Calculated properties

r²SCAN run on Ti4Re3Cu (space group Im-3m) finished: crystal density = 11.44 g/cm^3, cohesive energy of the solid = 6.02 eV/atom, D(E_F) = 0.84 per eV per atom
r²SCAN+U run on F4Fe (space group Cmcm) finished: formation energy per atom = -2.03 eV/atom
r²SCAN run on Fe11Ga5Mn4 (space group P4/mmm) finished: atomic volume = 12.5 Å3/atom
r²SCAN+rVV10 run on Tl2HgCl4 (space group P4/mmm) finished: magnetic moment per atom = 0.00 μB/atom
r²SCAN+U run on MgO3V2 (space group P63/mmc) finished: atomic volume = 9.8 Å3/atom
r²SCAN run on CoGe2Rh (space group P21/m) finished: compression modulus = 158 GPa
HSE06 run on Cs3STeTl (space group P-1) finished: computed E_g = 2.25 eV
r²SCAN+U run on F8Fe2Mn3O2 (space group Pnnm) finished: maximum altermagnetic spin splitting = 0.00 eV, average altermagnetic (AM) splitting of opposite-spin bands = 0.000 eV, energy gain of the most stable altermagnetic configuration over the lowest non-altermagnetic one = 4.2 meV per magnetic atom
HSE06 run on Ga4Na (space group I4/mmm) finished: atomic volume = 20.1 Å3/atom [experiment: volume = 20.17 Å³/atom (diffraction)]
PBE run on Ce5La2O10Te2 (space group I4/mmm) finished: crystal density = 6.78 g/cm^3, formation energy with respect to competing phases = -5 meV/atom, cohesive energy of the solid = 6.67 eV/atom, D(E_F) = 1.26 per eV per atom
r²SCAN+rVV10 run on K4WO4Te (space group Pm) finished: formation energy with respect to competing phases = 33 meV/atom
PBEsol run on Cu2Fe2S3Te (space group C2) finished: atomic volume = 18.2 Å3/atom